| crystal | symmetry | system | theory | remark | result | lab value |
|---|---|---|---|---|---|---|
| α-quartz SiO2 | P3221 | (0001) surface, 5.5 Å film | HSE06@PBE | - | E<sub>vac</sub> − E<sub>VBM</sub> 9.61 eV | SiO2 (amorphous): ionisation energy = 9.4 eV |
| tetragonal SnO | - | - | PBE+D3 | - | atomic volume 18.6 Å3/atom | volume = 17.46 Å³/atom (diffraction) |
| ordered Sc<sub>0.75</sub>In<sub>0.25</sub>N(010) surface | C2/m | 8.0 Å film | PBE | doubtful: it includes the strain energy of another functional's geometry | E<sub>surf</sub> 2.36 J m-2 | - |
| Zr<sub>2</sub>CN(100) surface | P4/nmm | 4.9 Å film | PBEsol | - | mean nearest-neighbour distance 2.238 Å; z<sub>max</sub> − z<sub>min</sub> of the slab's atomic positions 3.226 Å; separation of the closest pair of atoms 2.204 Å | - |
| TlNiFeS<sub>2</sub> | I-4m2 | - | PBEsol | not the ground state | magnetic moment 0.42 μB/atom | - |
| ordered In<sub>0.2</sub>Ga<sub>0.2</sub>Al<sub>0.6</sub>As(11-20) surface | R3m | 6.2 Å film | PW91 | - | theoretical electronic band gap 0.43 eV | - |
| CuAu-ordered GaP<sub>0.5</sub>As<sub>0.5</sub> | - | point defect Ga<sub>As</sub><sup>0</sup>, 32-atom cell | rSCAN | doubtful: the moment doesn't fit the electron count, so bands are partly filled on this k-mesh | total magnetization of the cell 0.889 μB; max. atomic spin moment m<sub>s</sub> 0.113 μB | - |
| GeSi5N8 | I-4 | Sb substituting for Si (site 2 of 2), 1 in 10 | SevenNet-0 (machine-learned potential) | - | substitutional energy 4.43 eV | - |